Simulation summary

* Sr2ZrHfO6 in C2/m: GGA-PBEsol Voigt–Reuss–Hill shear modulus 84.28 GPa, Young's modulus (Voigt–Reuss–Hill average) 215.4 GPa, Poisson's ratio (Voigt–Reuss–Hill average) 0.278, polycrystalline P-wave velocity 6.444 km/s, speed of sound (shear waves, polycrystal) 3.573 km/s
* monoclinic ZnSnMg2O4 in P2/m: MACE-MPA-0 (machine-learned potential) (remark: doubtful: the cell is unstable against strain in DFT) Voigt–Reuss–Hill shear modulus 39.08 GPa, Young's modulus (Voigt–Reuss–Hill average) 104.4 GPa, Poisson's ratio (Voigt–Reuss–Hill average) 0.335, polycrystalline P-wave velocity 5.476 km/s, speed of sound (shear waves, polycrystal) 2.727 km/s, elastic-constant Debye temperature TD 401.1 K
* monoclinic MoFeSe4 in P2/c: PET-OMat-S (machine-learned potential) Voigt–Reuss–Hill shear modulus 63.44 GPa, Young's modulus (Voigt–Reuss–Hill average) 156.2 GPa, Poisson's ratio (Voigt–Reuss–Hill average) 0.231, polycrystalline P-wave velocity 5.096 km/s, speed of sound (shear waves, polycrystal) 3.015 km/s, elastic-constant Debye temperature TD 375.6 K
* monoclinic Ag4Pt7 in C2/m: SevenNet-l3i5 (machine-learned potential) Voigt–Reuss–Hill shear modulus 43.47 GPa, Young's modulus (Voigt–Reuss–Hill average) 120.7 GPa, Poisson's ratio (Voigt–Reuss–Hill average) 0.388, polycrystalline P-wave velocity 3.780 km/s, speed of sound (shear waves, polycrystal) 1.619 km/s, elastic-constant Debye temperature TD 214.6 K
* Ag3SbO4 in C2/c: SevenNet-0 (machine-learned potential) Voigt–Reuss–Hill shear modulus 9.80 GPa, Young's modulus (Voigt–Reuss–Hill average) 27.47 GPa, Poisson's ratio (Voigt–Reuss–Hill average) 0.401, polycrystalline P-wave velocity 3.050 km/s, speed of sound (shear waves, polycrystal) 1.238 km/s, elastic-constant Debye temperature TD 163.8 K
* trigonal Ti2N2S in P-3m1: MACE-MPA-0 (machine-learned potential) Voigt–Reuss–Hill shear modulus 52.96 GPa, Young's modulus (Voigt–Reuss–Hill average) 141.1 GPa, second-order elastic constant C11 226.9 GPa, second-order elastic constant C12 116.9 GPa, second-order elastic constant C13 91.45 GPa, second-order elastic constant C33 211.3 GPa
* trigonal Cu4NiCo5 in P3m1: SevenNet-0 (machine-learned potential) Voigt–Reuss–Hill shear modulus 47.21 GPa, Young's modulus (Voigt–Reuss–Hill average) 129.4 GPa, second-order elastic constant C11 254.0 GPa, second-order elastic constant C12 160.8 GPa, second-order elastic constant C13 103.3 GPa, second-order elastic constant C33 263.9 GPa
* tetragonal Ni2CoGe in P4/mmm: SevenNet-l3i5 (machine-learned potential) Voigt–Reuss–Hill shear modulus 73.63 GPa, Young's modulus (Voigt–Reuss–Hill average) 196.0 GPa, second-order elastic constant C11 246.1 GPa, second-order elastic constant C12 166.8 GPa, second-order elastic constant C13 163.2 GPa, second-order elastic constant C33 259.6 GPa
* rhombohedral La2SiBr2 in R-3m: optB88-vdW Voigt–Reuss–Hill shear modulus 15.36 GPa, Young's modulus (Voigt–Reuss–Hill average) 38.76 GPa, second-order elastic constant C11 69.32 GPa, second-order elastic constant C12 19.47 GPa, second-order elastic constant C13 14.18 GPa
* rhombohedral ordered Hg0.75Mg0.25Te in R3m: GGA-PBEsol Voigt–Reuss–Hill shear modulus 13.07 GPa, Young's modulus (Voigt–Reuss–Hill average) 35.38 GPa, second-order elastic constant C11 62.85 GPa, second-order elastic constant C12 32.45 GPa, second-order elastic constant C13 26.95 GPa, second-order elastic constant C33 63.54 GPa
* Sc2AuAl in P4/mmm: HSE (remark: doubtful) Voigt–Reuss–Hill shear modulus 47.93 GPa, Poisson's ratio (Voigt–Reuss–Hill average) 0.281, polycrystalline P-wave velocity 4.861 km/s, speed of sound (shear waves, polycrystal) 2.684 km/s, elastic-constant Debye temperature TD 330.4 K
* trigonal TiMoSiC3 in P3m1: PET-OMat-S (machine-learned potential) (remark: doubtful: the cell is unstable against strain in DFT) Voigt–Reuss–Hill shear modulus 57.42 GPa, Young's modulus (Voigt–Reuss–Hill average) 156.2 GPa, second-order elastic constant C11 287.7 GPa, second-order elastic constant C12 123.9 GPa, second-order elastic constant C13 123.4 GPa, second-order elastic constant C33 363.8 GPa
* MgCdTe2 in P-4m2: PBEsol+D3(BJ) Voigt–Reuss–Hill shear modulus 10.69 GPa, Young's modulus (Voigt–Reuss–Hill average) 29.50 GPa, second-order elastic constant C11 61.28 GPa, second-order elastic constant C12 27.36 GPa, second-order elastic constant C13 35.61 GPa
* orthorhombic Be2Cd3S5 in Imm2, in the Cd3Be2Se5 lattice: r²SCAN Voigt–Reuss–Hill shear modulus 22.81 GPa, Young's modulus (Voigt–Reuss–Hill average) 56.59 GPa, Poisson's ratio (Voigt–Reuss–Hill average) 0.240, polycrystalline P-wave velocity 4.290 km/s, speed of sound (shear waves, polycrystal) 2.508 km/s
* KInBiH in P3m1: vdW-DF2 Voigt–Reuss–Hill shear modulus 9.83 GPa, Young's modulus (Voigt–Reuss–Hill average) 24.64 GPa, second-order elastic constant C11 41.43 GPa, second-order elastic constant C12 15.62 GPa, second-order elastic constant C13 8.39 GPa, second-order elastic constant C33 18.05 GPa
* epsilon-iron monosilicide: r²SCAN Voigt–Reuss–Hill shear modulus 168.0 GPa, Young's modulus (Voigt–Reuss–Hill average) 409.9 GPa, second-order elastic constant C11 446.5 GPa, second-order elastic constant C12 142.8 GPa, second-order elastic constant C44 179.7 GPa [expt.: shear modulus = 116.5 GPa (ultrasonic interferometry with synchrotron X-rays), Young's modulus = 312 GPa (polycrystal, 273 K, flexural resonance), C11 = 316.7 GPa (single crystal, 300 K), C12 = 112.9 GPa (single crystal, 292.8 K, ultrasonic pulse-echo), C44 = 125.2 GPa (single crystal, 300 K)]
* monoclinic PbSi4O9 in C2: MACE-MPA-0 (machine-learned potential) Voigt–Reuss–Hill shear modulus 72.69 GPa, Young's modulus (Voigt–Reuss–Hill average) 185.3 GPa, Poisson's ratio (Voigt–Reuss–Hill average) 0.275, polycrystalline P-wave velocity 6.988 km/s, speed of sound (shear waves, polycrystal) 3.894 km/s, elastic-constant Debye temperature TD 572.4 K
* orthorhombic Cu5Ni6Co in Immm: PET-OMat-S (machine-learned potential) Voigt–Reuss–Hill shear modulus 72.46 GPa, Young's modulus (Voigt–Reuss–Hill average) 191.6 GPa, Poisson's ratio (Voigt–Reuss–Hill average) 0.322, polycrystalline P-wave velocity 5.519 km/s, speed of sound (shear waves, polycrystal) 2.829 km/s, elastic-constant Debye temperature TD 422.4 K
* orthorhombic ordered PbS0.25Se0.75 in Cmmm: r²SCAN Voigt–Reuss–Hill shear modulus 30.07 GPa, Young's modulus (Voigt–Reuss–Hill average) 75.94 GPa, Poisson's ratio (Voigt–Reuss–Hill average) 0.263, polycrystalline P-wave velocity 3.433 km/s, speed of sound (shear waves, polycrystal) 1.948 km/s
* trigonal CdZnNaKSbAs in P3m1: PET-OMAD-S (machine-learned potential) Voigt–Reuss–Hill shear modulus 20.46 GPa, Young's modulus (Voigt–Reuss–Hill average) 49.76 GPa, second-order elastic constant C11 92.12 GPa, second-order elastic constant C12 31.29 GPa, second-order elastic constant C13 8.55 GPa, second-order elastic constant C33 30.08 GPa
* orthorhombic Pd2ZrMg in Cmmm: PET-OMAD-S (machine-learned potential) Voigt–Reuss–Hill shear modulus 32.61 GPa, Young's modulus (Voigt–Reuss–Hill average) 87.93 GPa, Poisson's ratio (Voigt–Reuss–Hill average) 0.348, polycrystalline P-wave velocity 4.192 km/s, speed of sound (shear waves, polycrystal) 2.024 km/s, elastic-constant Debye temperature TD 262.8 K
* monoclinic Mn2CaK2Te4 in Cm: PET-OMat-S (machine-learned potential) Voigt–Reuss–Hill shear modulus 9.93 GPa, Young's modulus (Voigt–Reuss–Hill average) 25.41 GPa, Poisson's ratio (Voigt–Reuss–Hill average) 0.279, polycrystalline P-wave velocity 2.861 km/s, speed of sound (shear waves, polycrystal) 1.583 km/s, elastic-constant Debye temperature TD 161.5 K
* hexagonal Li6TiY2 in P6/mmm: MACE-MPA-0 (machine-learned potential) Voigt–Reuss–Hill shear modulus 13.40 GPa, Young's modulus (Voigt–Reuss–Hill average) 34.97 GPa, second-order elastic constant C11 46.27 GPa, second-order elastic constant C12 26.06 GPa, second-order elastic constant C13 21.01 GPa, second-order elastic constant C33 41.13 GPa
* triclinic Al2La2SrGe4 in P-1, P-1 configuration: PET-MAD-S 1.6 (machine-learned potential) Voigt–Reuss–Hill shear modulus 30.57 GPa, Young's modulus (Voigt–Reuss–Hill average) 78.52 GPa, highest Γ-point phonon frequency of the simulation cell 314.5 cm-1, energy difference ΔE with respect to the Cm ordered configuration -0.467 meV per atom, Poisson's ratio (Voigt–Reuss–Hill average) 0.284, polycrystalline P-wave velocity 4.265 km/s